Simulation summary

Within r2SCAN, Sc2MnAgC (P4/mmm) (+1% uniaxial strain along [001]) is found to have an a of 4.562 Å, a unit-cell edge length c of 3.935 Å, a mass density of 5.368 g/cm3, an average distance from each atom to its closest neighbor of 2.302 Å, a minimum distance from Mn to its nearest neighbors of 1.967 Å and a d_max from Mn to its first coordination shell of 1.967 Å. NbO (Pm-3m) (at 10 GPa) was studied in BEEF-vdW, where its V/N equals 12.3 Å³/atom. In the lab, NbO (Pm-3m) at ambient pressure shows a volume of 12.44 Å³/atom (diffraction).